Q: What does DFT (LDA) give for the (11-20) surface of yttrium scandium nitride YSc2N (R-3m, rhombohedral) (4.9 Å thick)?
A: The work function is 2.43 eV.

Q: What does DFT (PBEsol) give for the (110) surface of Ag-Cu-Al compound Ag3CuAl3 (I4mm, tetragonal) (10.5 Å thick) (remark: doubtful: the k-mesh, or the interpolation on it, may be too coarse)?
A: The work function is 4.47 eV.

Task: estimate the WC result for the (001) surface of Ta-W compound Ta2W (I4/mmm, tetragonal) (9.8 Å thick).
Answer: work function 4.07 eV

Task: estimate the DFT (PBEsol) result for a (100) film of Cu8Al (about 8 Å thick ({110} on the underlying cubic axes), with Ag for the outermost Cu) (remark: doubtful).
Answer: work function 4.34 eV

Task: estimate the DFT (r2SCAN) result for the (100) surface of Fe-Pd-Ag compound Fe2Pd8Ag (C2/m, monoclinic) (6.6 Å thick).
Answer: work function 4.46 eV

Q: What does DFT (PBEsol) give for the (100) surface of terbium iridium boride TbIr2B2 (Fddd, orthorhombic) (4.4 Å thick)?
A: The work function is 4.34 eV.

Q: What does r2SCAN+rVV10 give for a sheet of CoTeBr (Pmmn) (2 layers)?
A: The work function is 6.00 eV.

Task: estimate the DFT (PBEsol) result for the (101) surface of Mo-Ru-Al compound MoRu3Al2 (P4/mmm, tetragonal) (8.5 Å thick).
Answer: work function 4.27 eV

Task: estimate the r2SCAN+SOC result for the (11-20) surface of YTaN2 (P63/mmc) (4.7 Å film).
Answer: work function 3.25 eV

Task: estimate the hybrid DFT (HSE06) result for the (110) surface of Sc-Ru-Rh compound Sc5Ru4Rh (P4/mmm, tetragonal) (9.0 Å thick).
Answer: work function 3.92 eV

Task: estimate the hybrid DFT (HSE06) result for the (100) CuAl2-type NiTa2 surface (I4/mcm, tetragonal) (6.2 Å thick).
Answer: work function 3.47 eV

Task: estimate the hybrid DFT (HSE06) result for the (001) surface of palladium arsenide Pd4As (P-421c, tetragonal) (5.7 Å thick).
Answer: work function 4.70 eV

Q: What does WC give for the (110) surface of Ti-Ni compound Ti3Ni5 (P4/mmm, tetragonal) (8.7 Å thick)?
A: The work function is 3.88 eV.

Q: What does hybrid DFT (HSE06) give for the (110) surface of Mg-Ti-Cu-In compound MgTiCuIn (P4mm, tetragonal) (4.3 Å thick)?
A: The work function is 3.84 eV.

Q: What does DFT (r2SCAN) give for the (110) surface of cesium mercury fluoride Cs2HgF6 (Fm-3m, cubic) (6.4 Å thick)?
A: The work function is 7.45 eV.

Task: estimate the hybrid DFT (HSE06) result for the (100) surface of NiCu3 (I4/mmm) (8.9 Å film).
Answer: work function 4.53 eV

Task: estimate the DFT (PBEsol) result for the (110) surface of gold silver antimonide AuAgSb (F-43m, cubic) (18.2 Å thick).
Answer: work function 4.70 eV

Task: estimate the DFT (LDA) result for the (111) palladium surface (13.4 Å thick).
Answer: work function 5.65 eV
As measured, it has a work function of 5.55 eV ((111) face).

Q: What does hybrid DFT (HSE06) give for the (100) surface of RhCo8 (I4/mmm) (11.2 Å film)?
A: The work function is 4.51 eV.

Task: estimate the DFT (PBEsol) result for the (110) surface of MgNb2Ir3 (P4/mmm) (6.2 Å film).
Answer: work function 4.48 eV

Q: What does r2SCAN+rVV10 give for the (110) surface of CoNiAs (F-43m) (5.7 Å film)?
A: The work function is 4.66 eV.

Q: What does DFT (LDA) give for the (110) surface of Hf-Zr-Ru-Co compound HfZrRuCo (F-43m, cubic) (6.7 Å thick)?
A: The work function is 4.04 eV.

Task: estimate the DFT (r2SCAN) result for the (11-20) surface of Sr-Cu compound SrCu3 (R-3m, rhombohedral) (4.2 Å thick).
Answer: work function 3.58 eV

Task: estimate the DFT (r2SCAN) result for the (100) surface of LaIrPdGa2 (P4/nmm) (8.5 Å film).
Answer: work function 3.79 eV